Simulation summary

SOGGA gives Cd$_2$Zn$_2$SeS$_2$Te (space group Cm, No. 8) (remark: doubtful: it includes the strain energy of another functional's geometry) a formation energy from the elements of -0.5 eV/atom.

LDA predicts that Fe3Si (space group Fm-3m) (-1.6% uniaxial strain along [001]) has an electronic DOS in a window of about ±0.2 eV centered on the Fermi energy of 1.060 states/eV per atom, a mean Fermi speed of 1.652 10⁵ m/s, a spin polarization around the Fermi energy of 47.35 %, a max. atomic spin moment m$_s$ of 2.271 μB, a ΔE vs. the undeformed cell of 1.523 meV per atom and a σ$_{uniaxial}$ (tensile > 0) of -3.165 GPa. When unstrained Fe3Si (Fm-3m) is measured, the ordered moment is 1.2 μB (for Fe).

PET-OMAD-S (machine-learned potential) gives Al$_2$Ga$_3$P$_3$N$_2$ (space group R3m, No. 160) a B$_0$ of 103 GPa.

r²SCAN-L predicts that Cu$_4$Ca$_2$Se$_3$S (space group Cm, No. 8) has a hole conductivity effective mass (directional harmonic mean) of 0.384 m0.

HSE06 predicts that Mo$_3$V$_3$Ge$_2$Si (space group P$\bar{6}$2m, No. 189) has an electronic DOS in a window of about ±0.2 eV centered on the Fermi energy of 0.256 states/eV per atom.

HSE12 gives Sn$_4$Cu$_2$In (space group R$\bar{3}$m, No. 166) (biaxially strained by +2% in the (11$\bar{2}$0) plane) an average volume per atom of 23 A^3/atom.

LDA predicts that PdSrH$_4$ (space group Immm, No. 71) (under +3% shear between [001] and [100]) has a ΔE vs. the undeformed cell of 0.463 meV per atom and a shearing stress (τ) of 0.429 GPa.

vdW-DF3-opt2 predicts that YCsS$_2$ (space group R$\bar{3}$m, No. 166) has a calculated energy band gap of 2.0 eV.

HSE03 predicts that BaCaH2O2At2 (space group Cm) has an average volume per atom of 26 A^3/atom.

PBEsol predicts that Ir2PdGa3 (space group P4/mmm) (+1.5% shear strain between [100] and [001]) has an electronic DOS in a window of about ±0.2 eV centered on the Fermi energy of 0.244 states/eV per atom, a ΔE vs. the undeformed cell of 0.408 meV per atom and a shearing stress (τ) of 0.725 GPa.

r2SCAN predicts that CuRu$_4$Ta$_3$ (space group Pmmm, No. 47) has an average volume per atom of 15 A^3/atom.

PET-OMat-S (machine-learned potential) gives InZr$_3$ (space group P6$_3$/mmc, No. 194) an average volume per atom of 23 A^3/atom. In the lab, InZr3 (Pm-3m) shows a volume of 22.18 Å³/atom (diffraction).

rVV10 gives Sc3BiSe4Cl4 (space group Cm) an average volume per atom of 27 A^3/atom.

BEEF-vdW predicts that SnSi$_7$ (space group R3m, No. 160) has an average volume per atom of 22 A^3/atom.

r²SCAN+SOC predicts that CuRuY (space group Imma, No. 74) has an electronic DOS in a window of about ±0.2 eV centered on the Fermi energy of 0.587 states/eV per atom.

HISS predicts that Fr2Na3I2Cl3 (space group Cm) has an average volume per atom of 37 A^3/atom.